DFT results

SnHgAu2S3Te (space group Cm) / DFT-r2SCAN / calculated band gap: 0.00 eV
AlRu3NbTi (space group Amm2) / HISS / calculated band gap: 0.00 eV
AlPSe4 (space group I-4) / DFT-HSE06 / calculated band gap: 2.33 eV
LaAlGe (space group P-6m2) / AM05+SOC / calculated band gap: 0.00 eV; vs experimental value: LaAlGe (I41md): band gap 0 eV (a metal, no gap)